DFT results

| compound | symmetry | system | theory | remark | result | measured |
|---|---|---|---|---|---|---|
| InSn | R-3m, No. 166 | - | PBE | doubtful: it includes the strain energy of another functional's geometry | energy relative to the C2/m phase 1.53 meV/atom | - |
| HgAl3 | P-6m2 | - | r2SCAN | without LO-TO splitting | highest optical phonon frequency at Γ 319 cm-1 | - |
| Sn2Hg4Se3Te3 | Cm | - | PBE | - | ΔEf -0.28 eV atom⁻¹ | - |
| GeSi5 | Imm2, No. 44 | - | PBEsol | - | ΔEf 0.00 eV atom⁻¹ | - |
| zinc-blende GaSb | F-43m, No. 216 | - | LDA | - | incompressibility 56 GPa | bulk modulus = 57 GPa |
| ordered NiGe0.5Si0.5 | Pmm2, No. 25 | biaxially strained by +2% in the (001) plane, cell otherwise fixed | PET-OMat-S (machine-learned potential) | - | energy relative to the unstrained structure 9.115 meV/atom; average in-plane normal stress (+ tensile, − compressive) 5.538 GPa | - |
| mitrofanovite Pt3Te4 | R-3m, No. 166 | (0001) in-plane biaxial strain of +1.6% | PBE+D3(BJ) | - | ε⊥ (normal to the (0001) plane) -1.861 % | - |
| ZnHfO3 | R3c | +4.5% shear strain between [11-20] and [0001] | PBEsol | - | electron band mass 0.39 m0 | - |
| Bi2TaOsO8 | I-4, No. 82 | - | SevenNet-0 (machine-learned potential) | - | ΔEf -1.63 eV atom⁻¹ | - |
| BaSrHfPbO6 | Pmm2, No. 25 | - | vdW-DF2 | doubtful | harmonic average of the effective mass of holes over crystal directions 1.500 m0 | - |
| Cu2PbGeS4 | I-4, No. 82 | - | PBEsol | without LO-TO splitting | highest optical phonon frequency at Γ 343 cm-1 | - |
| GaCoO3 | Pm-3m, No. 221 | - | SevenNet-l3i5 (machine-learned potential) | - | longitudinal sound velocity vl (polycrystalline) 6.437 km s⁻¹; vt (polycrystal) 2.359 km s⁻¹; elastic Debye temperature θD 369.4 K | - |
| KNbO3 | Pm-3m | - | PBEsol | - | average volume per atom 12.9 Å³ per atom | KNbO3 (P4mm): volume = 12.98 Å³/atom (diffraction) |
| Rb2PbSnI6 | P4/mmm, No. 123 | - | HSE06@PBE | - | calculated electronic band gap 1.30 eV | - |
| Ba2ZrTiO6 | P4/mmm | +2% uniaxial strain along [001] | r2SCAN | - | a-axis length 4.099 Å; lattice constant c 8.329 Å; volumetric mass density 6.048 g/cc; average distance from each atom to its closest neighbor 2.189 Å; min. O–1NN distance 1.977 Å; maximum distance from O to its first-shell neighbors 2.187 Å | - |
| face-centered cubic Ta | - | - | SevenNet-0 (machine-learned potential) | doubtful: the cell is unstable against strain in DFT | elastic stiffness coefficient c11 190.2 GPa; elastic stiffness coefficient c12 190.8 GPa; elastic stiffness coefficient c44 3.73 GPa | - |
| CuInSn | I4mm, No. 107 | - | WC | - | electronic density of states near the Fermi level (within about 0.2 eV) 0.419 states/eV per atom; ⟨vF⟩ 10.73 10⁵ m/s | - |
| HfZrSn2Se8 | - | atomically thin sheet, +1.2% uniaxial strain along the shortest lattice vector | PBEsol | - | electron work function 5.88 eV | - |
| Pd2CuSn | P-6m2, No. 187 | - | PBEsol | - | average volume per atom 17.6 Å³ per atom | - |
| ScGaAl2N4 | P4mm, No. 99 | - | HSE06 | - | calculated electronic band gap 1.93 eV | - |
| Ge2Ga2Se5 | P-3m1, No. 164 | - | rev-vdW-DF2 | - | electronic density of states near the Fermi level (within about 0.2 eV) 0.180 states/eV per atom | - |
| laitakarite (Bi4Se3) | - | (0001) in-plane biaxial strain of +1.6% | PET-OMAD-S+D3(BJ) (machine-learned potential) | - | average volume per atom 28.2 Å³ per atom | unstrained Bi4Se3 (R-3m): volume = 30.08 Å³/atom (diffraction) |
| Ta2WN3 | P-62m, No. 189 | - | PBE | - | electronic density of states near the Fermi level (within about 0.2 eV) 0.490 states/eV per atom | - |
| ordered Ge0.9Si0.1 | I-4m2, No. 119 | under +3.6% shear between [001] and [100] | Tersoff (force field) | without LO-TO splitting | highest optical phonon frequency at Γ 435 cm-1 | - |